crystal	symmetry	case	functional	remark	result	experimental value
CuC4H4O4·H2O	#31	-	r2SCAN+U+rVV10	-	modulus of elasticity in shear 12 GPa; Young's modulus of elasticity 32 GPa	-
Ta12MoO33	#5	-	r2SCAN	no self-trapped carrier was found	self-trapping energy of the electron polaron 0.00 eV	-
chalcopyrite magnesium germanium arsenide	-	-	derived from a search for surface states (r2SCAN)	may differ on a face or cut of like energy	semilocal Eg(surface)/Eg(bulk) 72 %	-
cobalt mercury selenocyanate	#82	-	r2SCAN+rVV10	-	modulus of elasticity in shear 6 GPa; Young's modulus of elasticity 16 GPa	-
Ni5S8	#216	(2 1 1) slab, no spin	r2SCAN+rVV10	-	γ_surf 0.80 J m⁻²	-
Ti3Si2	#127	-	r2SCAN+rVV10	-	modulus of elasticity in shear 115 GPa; Young's modulus of elasticity 276 GPa	-
NaMg3Ga8	P3m1	-	r2SCAN	-	formation energy per atom -0.07 eV atom⁻¹	-
Ag8Cd15Al8TaO32	#82	-	r2SCAN	-	formation energy per atom -1.67 eV atom⁻¹	-
LiZn2AlSe4	I-42m	-	HSE06	-	theoretical smallest direct gap 3.10 eV	-
ZnSO4	I-4	-	HSE06	-	formation energy per atom -1.53 eV atom⁻¹	ZnSO4 (orthorhombic, Pnma): formation enthalpy = -1.69 eV/atom (298 K)
pyrochlore yttrium zirconate	-	-	HSE06	-	theoretical smallest direct gap 4.46 eV	-
VMnCoGa	#216	-	r2SCAN	-	largest local moment 2.23 Bohr magnetons; μ_0M_s 0.00 T; Fermi-level spin polarization magnitude 95 %	VMnCoGa (alloy, Fm-3m): saturation moment per atom = 0.0925 μB (5 K, magnetization)
Mg2Cd2Te3Se	#5	-	r2SCAN+rVV10	-	magnetic moment per atom 0.00 μB per atom	-
TiPd2	#139	(1 1 2) slab	PBEsol	-	γ_surf 1.86 J m⁻²	-
NaInTe2	#122	-	r2SCAN+rVV10	-	volume 37.2 Å^3/atom	NaInTe2 (I4/mcm): volume = 31.53 Å³/atom (diffraction)
Ba2MgAsP	Cmc21	-	r2SCAN	-	volume 31.6 Å^3/atom	-
Hg8Zn3NiTe12	#1	-	r2SCAN+rVV10	-	largest local moment 1.18 Bohr magnetons; μ_0M_s 0.00 T; FM stabilisation energy against the most favourable competing order -30 meV per magnetic atom	-
lithium arsenide	#194	-	PBEsol	-	magnetic moment per atom 0.00 μB per atom	-
ZnWO4	P2/c	-	HSE06	-	theoretical smallest direct gap 4.44 eV	-
Ba2Ta5O9	P4/mmm	-	r2SCAN	-	modulus of elasticity in shear 127 GPa; Young's modulus of elasticity 316 GPa	-
LuInO3	Ibca	(111) surface	band alignment in G0W0 (on r2SCAN's bands)	-	ionisation energy of the most stable surface (G₀W₀) 7.76 eV; G0W0 electron affinity 3.68 eV	-
Ca7CdZn8O16	#8	-	r2SCANh	-	theoretical band gap 3.14 eV	-
Sr3Sn2O7	Cmcm	-	HSE06	-	theoretical smallest direct gap 4.26 eV; volumetric mass density 5.99 g cm⁻³; E_hull (compound itself excluded from the hull) 2 meV/atom	-
Ca2Cu3	#64	(0 1 0) slab	r2SCAN	-	r2SCAN-calculated adsorption energy E_ads for OH -2.54 eV; adsorption energy E_ads of Cl at the r2SCAN level -3.32 eV; atomic chlorine adsorption energy minus OH adsorption energy from the r²SCAN meta-GGA -0.782 eV	-